PBEsol run on tetragonal perovskite SrRuO3 [I4/mcm, no. 140], uniaxially strained by +1.2% along [100] finished: cell volume per atom = 12.0 Å3/atom; vs experiment: unstrained SrRuO3 (Pnma): volume = 12.08 Å³/atom (diffraction)